Computed values

| formula | space group | case | experiment | functional | result |
|---|---|---|---|---|---|
| gallium aluminum nitride GaAlN2 | Pmn2_1, no. 31 | (100) facet, 9.5 Å slab | - | DFT (PBE) | calculated VBM–CBM gap 2.31 eV |
| lead ruthenium oxide PbRuO4 | P-42_1m, no. 113 | (100) facet, 7.1 Å slab | - | MACE-MPA-0 (machine-learned potential) | surface energy σ 0.33 J m-2 |
| sodium tin phosphide NaSnP | P6_3mc, no. 186 | Sn_{i}^{0}, periodic cell with 24 atoms | undoped NaSnP (P63mc): optical gap 0.95 eV (from a Tauc plot for an indirect gap, at an unstated temperature, by diffuse reflectance) | HSE06@PBE | calculated widest gap in the density of states around EF 0.653 eV; calculated E_gap (HOMO-LUMO) 0.653 eV |
| sodium thiophosphate | - | slab cut parallel to the (001) plane, approximately 14 Å thick, indexed in the ordered unit cell, with Te on the outermost S sites | - | r2SCAN meta-GGA | electron affinity (EA) 3.88 eV |